{"compound": "InGaAsBi", "space_group": "R3m", "method": "DFT (PBEsol)", "atomic volume [Å^3/atom]": 29.8}
{"compound": "Ga3PAs2", "space_group": "P3m1", "method": "PET-OMat-S (machine-learned potential)", "atomic volume [Å^3/atom]": 22.8}
{"compound": "HfWN2", "space_group": "P-6", "method": "MACE-MPA-0 (machine-learned potential)", "atomic volume [Å^3/atom]": 11.5}
{"compound": "K4ZnAs2", "space_group": "R-3m", "experiment": "volume = 36.67 Å³/atom (293 K, diffraction)", "method": "DFT (PBEsol)", "atomic volume [Å^3/atom]": 35.2}
{"compound": "PtCd2", "space_group": "Fm-3m", "method": "DFT (PBEsol)", "atomic volume [Å^3/atom]": 21.2}
{"compound": "Ag5W3", "space_group": "Im-3m", "method": "PET-OMat-S (machine-learned potential)", "atomic volume [Å^3/atom]": 17.0}
{"compound": "GaAl2As2Sb", "space_group": "P3m1", "method": "DFT (PBEsol)", "atomic volume [Å^3/atom]": 24.9}
{"compound": "ordered Cs0.25Rb0.75H", "space_group": "Pm-3m", "method": "optB88-vdW", "atomic volume [Å^3/atom]": 28.1}